Crystal, Symmetry, System, Theory, Remark, Result, experiment
Cs2KNi3F9, P6_3/mmc, -, PBE+U, -, lattice constant a 6.038 Å; lattice constant c 14.54 Å, -
TiSiC2, P3m1, -, DFT (PBE), -, formation energy -0.16 eV per atom, -
potassium hydrogen difluoride (KHF2), I4/mcm, +0.75% [100] uniaxial strain, DFT-LDA, -, calculated smallest direct gap 7.297 eV, -
CoZnO2, Cm, ε_biax = -1% in the (001) plane, BLYP, -, "largest spin moment on one atom 2.567 μB; energy relative to the unstrained cell 0.994 meV/atom; mean in-plane stress, positive in tension -1.401 GPa", -
W3MoS4Te4, Pm, +2% [010] uniaxial strain, r2SCAN+D3(BJ), -, "density of states within about 0.4 eV of the Fermi level 0.268 states/eV per atom; energy relative to the unstrained cell 3.718 meV/atom; uniaxial stress, positive in tension 2.556 GPa", -
Cd4HgS5, P3m1, -, HSE06@PBE, -, calculated smallest direct gap 1.339 eV, -
TaNi2, I4/mmm, +2.25% biaxial strain in the (100) plane, r2SCAN meta-GGA, -, "density of states within about 0.2 eV of the Fermi level 0.420 states/eV per atom; mean Fermi velocity 4.254 10⁵ m/s; energy relative to the unstrained cell 8.691 meV/atom; mean in-plane stress, positive in tension 4.967 GPa", -
SrSbFeMnO6, R3, -, TPSS, doubtful: it includes the strain energy of another functional's geometry, formation energy -1.73 eV per atom, -
NaAlV3O8, Cm, -, r2SCAN meta-GGA, -, largest spin moment on one atom 1.170 μB, -
Ba2PbHfO6, P4/mmm, -, DFT (PBE), -, electron effective mass 0.26 electron masses, -
Mg2SSe, Cm, -, DFT (PBEsol), -, formation energy -1.31 eV per atom, -
Y2Ni12As7, P-6, ε_biax = +1% in the (0001) plane, DFT (PBE), -, strain normal to the (0001) plane -0.987 %, -
CuAsPCl, P3m1, -, PBE+D3(BJ), -, lowest optical phonon at the zone centre (negative if imaginary) 49.95 cm⁻¹, -
InTe, -, sheet, DFT (PBE), -, lowest optical phonon at the zone centre (negative if imaginary) 31.10 cm⁻¹, -
Zn3S2Te, I-4m2, ε_biax = -4.5% in the (001) plane, r2SCAN meta-GGA, without LO-TO splitting, highest zone-center phonon 330 cm⁻¹, -
C54-titanium disilicide, -, 6 GPa, revPBE, -, density of states within about 0.2 eV of the Fermi level 0.363 states/eV per atom, -
InAl2Sb3, P3m1, +0.5% [1-100] uniaxial strain, DFT (PBE), -, volume 32.3 Å³ per atom, -
Sc2NiFeO6, R3, -, DFT (PBE), -, density of states within about 0.2 eV of the Fermi level 0.408 states/eV per atom; spin polarisation near the Fermi level 98.85 %; largest spin moment on one atom 2.978 μB, -
β-silicon nitride, -, 6 GPa, DFT (PBE), -, electron effective mass 0.50 electron masses, "Si3N4 (amorphous): electron mass 0.5 m_e (film, approximate value)"
Cd2PI, R3m, ε_biax = -0.5% in the (0001) plane, DFT-LDA, -, volume 29.8 Å³ per atom, -
HfMoN2, P-3m1, -, DFT (PBEsol), without LO-TO splitting, highest zone-center phonon 579 cm⁻¹, -
RbNaPtI6, F-43m, -, DFT (PBEsol), -, formation energy -0.87 eV per atom, -
Co3Pd, P-6m2, -, WC, -, density of states within about 0.2 eV of the Fermi level 1.030 states/eV per atom; mean Fermi velocity 2.902 10⁵ m/s; spin polarisation near the Fermi level -69.66 %; largest spin moment on one atom 1.826 μB, -
AgTa2Sb3, P-4m2, -, DFT (PBEsol), -, density of states within about 0.2 eV of the Fermi level 0.504 states/eV per atom; shear modulus (Hill average) 72.00 GPa; Young's modulus (Hill average) 183.6 GPa; elastic constant C11 191.1 GPa; elastic constant C12 121.1 GPa; elastic constant C13 86.12 GPa, -
montroydite (mercury(II) oxide), Pnma, -, DFT (PBE), -, calculated band gap 1.12 eV, band gap 2.2 eV
KNaCl2, R-3m, -, PET-OMAD-S (machine-learned potential), without LO-TO splitting, highest zone-center phonon 186 cm⁻¹, -
Cs2AuInBr6, I4/mmm, -, MACE-MPA-0 (machine-learned potential), -, lowest optical phonon at the zone centre (negative if imaginary) -32.74 cm⁻¹, -
W5Te8, P-3m1, -, DFT (PBE), -, density 10.21 g/cm³; mean distance to the nearest neighbour 2.724 Å; lattice constant a 7.268 Å; lattice constant c 6.895 Å; mean distance from the W site to its first shell of neighbours 2.830 Å, -
VW2TaO8, Cmm2, -, DFT (PBEsol), -, formation energy -2.30 eV per atom, -
ScInN2, Cmmm, -, r2SCAN meta-GGA, -, density 6.438 g/cm³; mean distance to the nearest neighbour 2.257 Å; lattice constant a 4.611 Å; lattice constant b 13.72 Å; lattice constant c 4.594 Å, -
La2MnAlO6, P4/mmm, at 10 GPa, DFT (PBEsol), -, lattice constant a 3.760 Å; lattice constant c 7.464 Å; density 7.172 g/cm³; mean distance to the nearest neighbour 2.019 Å; shortest distance from Al to its first shell of neighbours 1.834 Å; longest distance from Al to its first shell of neighbours 1.880 Å, -
Pt3Ge2, Cmcm, -1.2% [010] uniaxial strain, SevenNet-0 (machine-learned potential), -, volume 16.6 Å³ per atom, unstrained Pt3Ge2 (Pnma): volume 15.83 Å³/atom (diffraction)